SrCu4TiO(PO4)4 (P4212): calculated and measured properties

Volume. Calculations give 11.79 Å³/atom with DFT (r2SCAN) and 11.8 Å³/atom with r2SCAN+U. Measurements give 11.76 Å³/atom (296 K, diffraction).